Q: What does PET-MAD-S 1.6 (machine-learned potential) give for stannite CuZn2InS4 (I-42m) (+1.6% uniaxial strain along [110])?
A: The average volume per atom is 20.5 Å³/atom.

Task: estimate the BEEF-vdW result for V2MoTe6 (C2/m).
Answer: average volume per atom 26.5 Å³/atom

Q: What does PET-OMat-S (machine-learned potential) give for RhAl3 (P4/nmm)?
A: The average volume per atom is 15.2 Å³/atom.

Q: What does vdW-DF-C09 give for rock-salt InP (Fm-3m) (-1% biaxial strain in the (110) plane)?
A: The average volume per atom is 20.6 Å³/atom.
Experimentally, unstrained InP (F-43m) has a volume of 25.03 Å³/atom (diffraction).

Q: What does DFT (r2SCAN) give for Cu2AgZn (P4/mmm)?
A: The average volume per atom is 13.4 Å³/atom.

Task: estimate the PET-OMat-S (machine-learned potential) result for La2Pd3Ge (R-3m).
Answer: average volume per atom 20.4 Å³/atom

Q: What does DFT (r2SCAN) give for IrPd (R-3m)?
A: The average volume per atom is 14.4 Å³/atom.

Q: What does MACE-MPA-0 (machine-learned potential) give for Sc2Ni2Zn (Immm)?
A: The average volume per atom is 16.1 Å³/atom.

Task: estimate the DFT-PBEsol result for CuGeF6 (P-1) (-0.5% biaxial strain in the (001) plane).
Answer: average volume per atom 11.9 Å³/atom

Q: What does PET-OMAD-S+D3(BJ) (machine-learned potential) give for Rb2TeS2 (Cmc21) (+2% biaxial strain in the (001) plane)?
A: The average volume per atom is 29.1 Å³/atom.

Q: What does hybrid DFT (HSE06) give for BaCuAg (Amm2)?
A: The average volume per atom is 28.3 Å³/atom.

Task: estimate the optB88-vdW result for MgSn2Bi2 (Cmc21).
Answer: average volume per atom 31.3 Å³/atom

Task: estimate the GFN1-xTB (tight binding) result for In4NP3 (P3m1).
Answer: average volume per atom 24.4 Å³/atom

Q: What does HISS give for MgHgZn2Se4 (P-4m2)?
A: The average volume per atom is 25.0 Å³/atom.

Q: What does optB88-vdW give for α-Sn (Fd-3m) (-1% biaxial strain in the (111) plane)?
A: The average volume per atom is 36.1 Å³/atom.
Measurements on unstrained Sn (Fd-3m) find a volume of 34.19 Å³/atom (diffraction).

Task: estimate the DFT (r2SCAN) result for V5Au (Cmmm).
Answer: average volume per atom 13.8 Å³/atom

Task: estimate the PET-OMAD-S (machine-learned potential) result for Y6Al2N (Fm-3m).
Answer: average volume per atom 23.9 Å³/atom

Q: What does DFT-PBEsol give for K3RbBeP2 (R3m)?
A: The average volume per atom is 32.2 Å³/atom.

Task: estimate the PET-OMAD-S (machine-learned potential) result for KTlS2 (I4/mcm).
Answer: average volume per atom 25.5 Å³/atom

Q: What does r2SCAN+D4 give for Cs3Tl2InO6 (C2/m)?
A: The average volume per atom is 17.7 Å³/atom.

Q: What does DFT (r2SCAN) give for Ta2CO (P-3m1)?
A: The average volume per atom is 11.3 Å³/atom.

Q: What does HSEsol give for Mg3Y3Zn2Al (P-62m)?
A: The average volume per atom is 22.7 Å³/atom.

Q: What does DFT (LDA) give for Cs2AgBiCl6 double perovskite (Fm-3m) (-1.6% biaxial strain in the (001) plane)?
A: The average volume per atom is 28.1 Å³/atom.
Experiment gives unstrained Cs2AgBiCl6 (Fm-3m) a volume of 31.43 Å³/atom (293 K, diffraction).

Task: estimate the DFT-PBEsol result for half-Heusler ScPdBi (F-43m).
Answer: average volume per atom 22.1 Å³/atom

Task: estimate the DFT (r2SCAN) result for Zn4AsPN6 (Cm).
Answer: average volume per atom 11.0 Å³/atom

Q: What does r2SCAN+SOC give for Ca2ZnAl3 (R-3m)?
A: The average volume per atom is 20.7 Å³/atom.

Q: What does PBEsol+D3(BJ) give for BaSr2Tl3Sn3H3 (R3)?
A: The average volume per atom is 23.7 Å³/atom.

Q: What does DFT (r2SCAN) give for Sr4Sb2O (I4mm) (-1.2% biaxial strain in the (001) plane)?
A: The average volume per atom is 30.3 Å³/atom.

Task: estimate the mBEEF result for CdZnSnSe4 (I-4).
Answer: average volume per atom 28.5 Å³/atom

Q: What does DFT-PBEsol give for ordered Hf0.5Zr1.5O (C2/m)?
A: The average volume per atom is 15.3 Å³/atom.

Q: What does DFT (LDA) give for hexagonal CrSi2 (-0.5% biaxial strain in the (0001) plane)?
A: The average volume per atom is 11.3 Å³/atom.
Experiment gives unstrained CrSi2 (P6422) a volume of 12.02 Å³/atom (diffraction).

Q: What does PET-OMAD-S (machine-learned potential) give for In2Al2AsSb3 (P-4m2)?
A: The average volume per atom is 30.2 Å³/atom.